## rhombohedral Pb6Ge3Si5 in R3m, #160
PET-OMAD-S (machine-learned potential) results
remark: without LO-TO splitting
highest Γ-point phonon frequency: 355 cm-1

## cubic CoRh in Pm-3m, #221
PBEsol results
remark: without LO-TO splitting
highest Γ-point phonon frequency: 202 cm-1

## iodide of Millon's base (Hg2NI)
PBEsol results
remark: without LO-TO splitting
highest Γ-point phonon frequency: 662 cm-1

## rocksalt NiO, (001) in-plane biaxial strain of +0.8%
r²SCAN results
remark: not the ground state; without LO-TO splitting
highest Γ-point phonon frequency: 297 cm-1
expt.: NiO (Fm-3m): highest zone-centre phonon = 399 cm⁻¹ (at room temperature, by infrared reflectivity, on a single crystal)